Task: estimate the DFT-PBEsol result for Sc2InGaS6 (space group R3).
Answer: formation enthalpy -1.2 eV per atom

Q: What does MACE-MPA-0 (machine-learned potential) give for FeNiB2 (space group Amm2) ((001) biaxial strain, ε = +2.4%)?
A: The E_strained − E_unstrained is 9.949 meV/atom and the direction-averaged in-plane stress σ_ip (positive for tension) is 8.064 GPa.

Task: estimate the r2SCAN+rVV10 result for Fe2OSe (space group P4/mmm) (remark: not the ground state).
Answer: electronic DOS in a window of about ±0.2 eV centered on the Fermi energy 0.562 states/eV per atom, Fermi velocity averaged over the Fermi surface 2.572 10⁵ m/s, near-E_F spin polarization -40.97 % and maximum local spin moment 3.485 μ_B

Q: What does DFT-PBE give for Bi2TaSbO8 (space group Cm) (+1.5% biaxial (010) strain at constant perpendicular cell length)?
A: The harmonic average of the effective mass of holes over crystal directions is 1.488 m0.

Q: What does DFT-PBEsol give for Pb3Mo2O7 (space group I4/mmm)?
A: The formation enthalpy is -1.5 eV per atom.

Experimentally, unstrained KNbO3 (P4mm) has a volume of 12.98 Å³/atom (diffraction).
Task: estimate the MACE-MPA-0 (machine-learned potential) result for rhombohedral KNbO3 (+0.5% [11-20] uniaxial strain).
Answer: V/N 14 Å³/atom

Q: What does DFT (LDA) give for Ge2ZrTiO6 (space group Fm-3m)?
A: The calculated bandgap energy is 1.6 eV.

Q: What does DFT-PBEsol give for Ba3Al2In2 (space group Immm)?
A: The formation enthalpy is -0.3 eV per atom.

Q: What does DFT-PBE give for CuAlCr4S8 (space group F-43m) ((001) biaxial strain, ε = -0.75%)?
A: The frequency of the lowest Γ-point optical mode (negative values denote imaginary frequencies) is 121.6 cm⁻¹.

Q: What does bond-order (force field) give for ordered Cd0.5Zn0.5Te (space group P3m1) (+1.6% biaxial (0001) strain at constant perpendicular cell length)?
A: The E_strained − E_unstrained is 5.407 meV/atom and the direction-averaged in-plane stress σ_ip (positive for tension) is 1.643 GPa.

Task: estimate the DFT-PBE result for CoCu (space group P3m1) (+1.5% biaxial strain in the (0001) plane, other dimensions held).
Answer: electronic DOS in a window of about ±0.2 eV centered on the Fermi energy 0.710 states/eV per atom, near-E_F spin polarization -54.05 %, maximum local spin moment 1.669 μ_B, E_strained − E_unstrained 6.357 meV/atom and direction-averaged in-plane stress σ_ip (positive for tension) 5.860 GPa

Q: What does DFT (LDA) give for TiNbVN3 (space group Imm2) (+4.5% biaxial (100) strain at constant perpendicular cell length)?
A: The electronic DOS in a window of about ±0.2 eV centered on the Fermi energy is 0.612 states/eV per atom and the direction-averaged in-plane stress σ_ip (positive for tension) is 29.13 GPa.